| Compound | Symmetry | System | Functional | Remark | Result | measured |
|---|---|---|---|---|---|---|
| In₅N₃As₂ | No. 119 | - | PBEsol | - | mean atomic volume 20.3 Å^3/atom | - |
| alpha-Zr | P63/mmc | -1.2% biaxial strain in the (0001) plane | PBEsol | - | electronic density of states near the Fermi level (within about 0.2 eV) 1.040 states/eV per atom; Fermi-surface average of vF 3.402 10⁵ m/s; ΔE vs. the undeformed cell 2.970 meV atom⁻¹; mean in-plane stress σ∥ (positive = tensile) -1.743 GPa | - |
| MnFePtPd₉ | No. 156 | cell parameters taken from MnFePtNi₉ | PBE | - | avg. NN distance rNN 2.514 Å; mean Pd-site bond distance (CN = 12) 2.542 Å | - |
| MnCoTe₂S₂ | No. 6 | +2.4% equibiaxial strain in (001) | PET-OMat-S (machine-learned potential) | - | mean atomic volume 18.5 Å^3/atom | - |
| W3Mo5 | Cmm2 | +2.4% uniaxial strain along [100] | r2SCAN | - | calculated Eg 0.00 eV | - |
| Na₄Pd₃AuPb₄ | No. 21 | - | SevenNet-0 (machine-learned potential) | - | mean atomic volume 23.7 Å^3/atom | - |
| B₆N₅P | No. 146 | - | PBEsol | - | isotropic aggregate VS 9.360 km/s; Debye temperature (elastic) 1615 K | - |
| 2H-gold | - | ε_biax = +1% in the (112̄0) plane, all other strains zero | EAM (force field) | without LO-TO splitting | highest Γ-point phonon frequency 120 cm-1 | - |
| HfGeO₄ (hafnium germanate) | No. 115 | - | GW (G0W0@LDA) | - | calculated Eg 2.37 eV | - |
| HfSiO₄ (hafnium silicate) | No. 51 | - | PBE0@PBE | - | calculated Eg 6.69 eV | HfSiO4 (amorphous): band gap = 6.0 eV |
| Hf₃Co₄Ni₂Si₆ | No. 22 | - | r2SCAN | doubtful: it includes the strain energy of another functional's geometry | formation energy per atom -0.72 eV per atom | - |
| FeCoF₄ | No. 65 | - | SCAN | - | magnetic moment 0.17 Bohr magnetons per atom | - |
| Ta₄CN | No. 149 | - | PBE | - | electronic density of states near the Fermi level (within about 0.4 eV) 0.316 states/eV per atom | - |
| Mg3In2N4 | C2/c | - | PET-OMat-S (machine-learned potential) | - | mean atomic volume 13.9 Å^3/atom | - |
| Mo2N | P63/mmc | - | PBE | - | ρ 9.415 g/cm3; avg. NN distance rNN 2.169 Å; lattice parameter a 2.867 Å; unit-cell edge length c 10.20 Å; mean Mo-site bond distance (CN = 3) 2.169 Å | Mo2N (cubic, Fm-3m): density = 9.46 g/cm³ (298 K) |
| cubic boron arsenide | - | - | SevenNet-l3i5 (machine-learned potential) | - | mean atomic volume 14.0 Å^3/atom | volume = 13.63 Å³/atom (diffraction) |